Q: What does r2SCAN meta-GGA give for Mg2CdZnSe4 (space group Amm2)?
A: The cell volume per atom is 26.0 Å³/atom.

Task: estimate the PET-MAD-S 1.6 (machine-learned potential) result for Cs3TlF4 (space group R3m) (-1% (0001) biaxial strain).
Answer: frequency of the lowest Γ-point optical mode (negative values denote imaginary frequencies) 29.03 1/cm

Task: estimate the SevenNet-0 (machine-learned potential) result for Nb2In (space group I4/mmm).
Answer: frequency of the lowest Γ-point optical mode (negative values denote imaginary frequencies) 127.5 1/cm

Q: What does r2SCAN meta-GGA give for SrYAgS3 (space group Cmcm) (remark: without LO-TO splitting)?
A: The top zone-centre optical mode is 296 1/cm.

Task: estimate the r2SCAN meta-GGA result for CrHfAs2 (space group P-3m1) (biaxially strained by +2% in the (0001) plane, cell otherwise fixed).
Answer: magnetic moment per atom 0.00 μ_B/atom

Task: estimate the DFT (PBEsol) result for AlW3 (space group P4/mmm).
Answer: density of states N(E) averaged over approximately E_F ± 0.2 eV 0.812 states/eV per atom and mean magnitude of the group velocity on the Fermi surface 4.704 10⁵ m/s

Task: estimate the AM05 result for LiLaOS (space group P4/nmm).
Answer: calculated E_g 3.12 eV

Q: What does DFT-LDA give for MgCdPb2As4 (space group I-4)?
A: The calculated E_g is 0.00 eV.

Q: What does r2SCAN meta-GGA give for RuNi2Cu (space group P-6m2)?
A: The ΔH_f is 0.13 eV/atom.

Experiment gives YIr3B2 (C2/m) a volume of 13.18 Å³/atom (diffraction).
Q: What does r2SCAN meta-GGA give for YIr3B2 (space group P6/mmm)?
A: The cell volume per atom is 13.4 Å³/atom.

Q: What does r2SCAN meta-GGA give for Ca2Mg3Pd2 (space group C2/m)?
A: The cell volume per atom is 22.8 Å³/atom.

Q: What does r²SCAN+rVV10 give for Sr2Fe2OS2Cl2 (space group I4/mmm)?
A: The ΔH_f is -1.79 eV/atom.

Task: estimate the MS-B86bl result for CuMnAs (space group P4/nmm) (-1% (001) biaxial strain) (remark: not the ground state).
Answer: magnetic moment per atom 1.13 μ_B/atom

Task: estimate the DFT (PBEsol) result for YAlN2 (space group P3m1) (-0.5% biaxial strain in the (10-10) plane).
Answer: strain energy per atom 0.488 meV/atom and half-trace of the in-plane stress tensor (compression negative) -1.038 GPa

Q: What does LC-ωPBE give for HfZr2GeO8 (space group Cmm2)?
A: The calculated E_g is 9.68 eV.

Task: estimate the DFT-LDA result for KLiF2 (space group R-3m).
Answer: cell volume per atom 18.2 Å³/atom

Q: What does PET-MAD-S 1.6+D3(BJ) (machine-learned potential) give for Cs3K2AuSb2 (space group R-3m)?
A: The stiffness matrix element C44 is 5.08 GPa, the isotropic Poisson ratio (VRH) is 0.288, the longitudinal wave speed c_L in a polycrystal is 2.439 km s⁻¹, the transverse sound velocity v_t of the polycrystalline aggregate is 1.330 km s⁻¹ and the elastic Debye temperature θ_D is 129.5 K.

Q: What does r2SCAN meta-GGA give for NaAgF2 (space group P21/m) ([100] axis strained uniaxially by -1%)?
A: The cell volume per atom is 13.3 Å³/atom.

When MgZnO2 (alloy, P63mc) is measured, the band gap is 4.5 eV (film).
Task: estimate the DD-r²SCANH result for MgZnO2 (space group P4/mmm) (external pressure of 5 GPa).
Answer: calculated direct band gap 6.088 eV

Task: estimate the HSE06 hybrid DFT result for LaRu2Ga2 (space group I4/mmm).
Answer: density of states N(E) averaged over approximately E_F ± 0.2 eV 0.364 states/eV per atom, Voigt–Reuss–Hill shear modulus 29.60 GPa, VRH Young's modulus 80.67 GPa, stiffness matrix element C11 154.6 GPa, stiffness matrix element C12 124.1 GPa and stiffness matrix element C13 46.00 GPa

Task: estimate the MS2 result for Ta2WAl (space group Fm-3m).
Answer: calculated E_g 0.00 eV

Q: What does DFT (PBEsol) give for SrAs2Se3S (space group P1)?
A: The longitudinal wave speed c_L in a polycrystal is 2.665 km s⁻¹, the transverse sound velocity v_t of the polycrystalline aggregate is 1.301 km s⁻¹ and the elastic Debye temperature θ_D is 144.6 K.

Task: estimate the HISS result for Y3Pt2Zn (space group P4/mmm).
Answer: frequency of the lowest Γ-point optical mode (negative values denote imaginary frequencies) 65.20 1/cm

Task: estimate the evGW@r²SCAN result for Mg2ZnO3 (space group P-6m2) (+1% biaxial strain in the (0001) plane).
Answer: calculated direct band gap 5.470 eV

Q: What does SevenNet-0 (machine-learned potential) give for InSc2AlSb4 (space group R3m)?
A: The bulk modulus B is 43 GPa.

Q: What does HSE06 hybrid DFT give for Ni2ZrTiO6 (space group R3)?
A: The ΔH_f is -2.59 eV/atom.

Q: What does r2SCAN meta-GGA give for CuSc2CrO6 (space group C2/m)?
A: The density ρ is 4.624 g/cc, the mean nearest-neighbour distance is 1.914 Å, the lattice parameter along the a axis is 9.758 Å, the unit-cell edge length b is 5.224 Å and the Sc–neighbour distance averaged over the 5 closest atoms is 2.085 Å.

Q: What does optB88-vdW give for ZrNbRe2 (space group P4/mmm) (+3.38% shear strain between [100] and [001])?
A: The density of states N(E) averaged over approximately E_F ± 0.2 eV is 0.623 states/eV per atom and the mean magnitude of the group velocity on the Fermi surface is 5.205 10⁵ m/s.

Task: estimate the r2SCAN meta-GGA result for Ti2SSe2Te (space group P3m1).
Answer: density of states N(E) averaged over approximately E_F ± 0.2 eV 0.319 states/eV per atom

Task: estimate the HISS result for PtSbTe (space group Pmn21).
Answer: calculated E_g 0.00 eV

Q: What does DFT (PBEsol) give for Ga3AlP3N (space group Pmm2)?
A: The cell volume per atom is 17.4 Å³/atom.

Task: estimate the DFT (PBEsol) result for BiSO3F (space group P21/m).
Answer: frequency of the lowest Γ-point optical mode (negative values denote imaginary frequencies) 32.27 1/cm, mean high-frequency relative permittivity 3.649 and n_∞ (orientational average) 1.910